Formula; Symmetry; System; lab value; Method; Remark; Calculated Eg [eV]
ordered Mg₀.₄Hg₀.₂Zn₀.₄Se; R3m; keeping the Mg₂HgZn₂S₅ lattice; -; HSE; -; 1.95
K2SiAs2; Ibam; -; -; r2SCAN50; -; 3.88
Bi₂TeO₆; Ccce; -; -; r2SCAN+D3(BJ)-ATM; -; 1.96
NiCuZnAl; P4mm; keeping the PdCuZnAl lattice; -; GGA-PBEsol; -; 0.00
theta-MnN; I4/mmm; biaxial ε∥ = +0.8%, (001) plane; -; HSE; -; 0.00
TlZnInI₂Br₄; C2; -; -; TM; doubtful: the cell isn't fully relaxed; 2.23
Hf2ZrSSe5; Cm; -2% biaxial strain in the (001) plane; -; HSE06+D3; -; 0.87
In4SbP3; P-43m; -; -; GGA-PBEsol; -; 0.00
Al2PAs; P3m1; at 2 GPa; -; HSE; -; 2.41
PbTe; P6₃/mmc; -; PbTe (phase not stated): band gap = 0.31 eV (300 K, at L point); vdW-DF3-opt2; doubtful: so small a gap may close between the k-points; 0.09
Ag₂Li₂SrP₂; R-3m; -; -; HSE; -; 0.95
ordered AlAs₀.₂₅Sb₀.₇₅; P-4m2; under uniaxial strain of +2% in the [100] direction; -; HSE; -; 1.45
ordered Cd₀.₂₅Zn₀.₇₅Se₀.₇₅Te₀.₂₅; Cm; under uniaxial strain of +3% in the [001] direction; -; MN12-SX; -; 1.12
TeAsCl; P3m1; -; -; rVV10; -; 0.82
In4GaAs5; Imm2; -; In0.8Ga0.2As (alloy, zinc blende, F-43m): band gap = 0.56 eV (film, 77 K, photoluminescence); OFR2; -; 0.00
NaCaLaBr6; P3; -; -; HISS; -; 5.57
ordered GaSe₀.₅S₀.₅; P1; -; -; HSE06+D3(BJ); -; 2.06
PtCoO2; R-3m; at 10 GPa; PtCoO2 (delafossite 3R, R-3m) at ambient pressure: band gap = 0 eV (metallic, no gap); GGA-PBEsol; -; 0.00
Cu₂HgGeTe₂SSe; Cm; under uniaxial strain of -2.4% in the [001] direction; -; LDA; -; 0.00
ordered W₀.₅Mo₁.₅Nb; P4/mmm; -; -; HSE; -; 0.00
BaZnOS; P6₃mc; -; BaZnOS (Cmcm): band gap = 3.9 eV (powder, diffuse reflectance); DD-r2SCANH+SOC; -; 4.40
ordered Cs₀.₅Rb₀.₅AgSe; P4mm; -; -; HSE; -; 1.48
Cd₅ZnSSe₅; R3; biaxial ε∥ = +0.5%, (0001) plane; -; PBEsol+D3; -; 0.82
TlPSSe₂; Immm; keeping the CsPSSe₂ lattice; -; TM; -; 1.30
CaZnGe; P6₃/mmc; keeping the CaZnSi lattice; -; HSEsol; -; 0.00
Lu₂RuAgC; P4/mmm; keeping the La₂RuAgC lattice; -; PBEsol+SOC; -; 0.00
MgZn2Se2Te; P3m1; -; -; PBEsol+D3(BJ); -; 0.38
HfTiVSi₆; Cm; -; -; LDA; -; 0.00
TaNb5AsSb5; Imm2; -; -; HSE; -; 0.00
InGeAsS; P3m1; -; -; LDA; -; 0.23
Ca₂ScTaO₆; Fm-3m; -; -; DSH; -; 6.10
Mg₂BeHgZn₂Te₆; C2; -; -; HSE12s; -; 2.16